ZnSnSe₂ (R3m, No. 160), under an applied pressure of 1 GPa; r²SCAN0; computed smallest direct gap: 1.765 eV
Sn₂AgYS₄ (P2/m, No. 10); RS-DDH; computed smallest direct gap: 1.265 eV
Ag2SiS3 (Cmc21); SCAN0; computed smallest direct gap: 3.738 eV
Mg5HgSe4Te2 (P3m1); HSE06; computed smallest direct gap: 1.387 eV; hole mass (harmonic mean over directions): 0.448 m_e
SnCaI₄ (C2/m, No. 12); HSE06; computed smallest direct gap: 2.926 eV
GaInPoSe₂ (Cc, No. 9); HSE06; computed smallest direct gap: 1.854 eV
MgAs₂ (I4₁22, No. 98), under an applied pressure of 3 GPa; DD-RSH-CAM; computed smallest direct gap: 1.463 eV
ZnMgO₂ (P6̄m2, No. 187), +1.6% axial strain in the [11̄00] direction; HSE06; computed smallest direct gap: 3.742 eV; vs measured: ZnMgO2 (alloy, P63mc): band gap 4.5 eV (film)
RbCs₃Se₂ (P4̄m2, No. 115), under an applied pressure of 0.5 GPa; HSEsol; computed smallest direct gap: 2.607 eV
MgGeP2 (I-42d); HSE06; computed smallest direct gap: 2.108 eV; vs measured: MgGeP2 (sphalerite, F-43m): band gap 2.0 eV
2H delafossite AlAgO₂; PBE0; computed smallest direct gap: 4.905 eV
A-type Y2O3 (P-3m1), +1.5% uniaxial strain along [1-100]; r²SCAN; computed smallest direct gap: 5.143 eV; vs measured: unstrained Y2O3 (cubic, Ia-3): band gap 5.6 eV
Sc₃Y₂N₅ (C2/m, No. 12); LC-ωPBE; computed smallest direct gap: 6.624 eV
CdHg2ZnTe4 (P-4m2), +1% biaxial strain in the (110) plane; B1WC; computed smallest direct gap: 0.600 eV
ZrMgN₂ (R3̄m, No. 166), +1% (0001) biaxial strain; HSE06; computed smallest direct gap: 3.184 eV
Ga₂MgSiN₄ (I4̄2m, No. 121); PBEsol+D3(BJ); computed smallest direct gap: 3.071 eV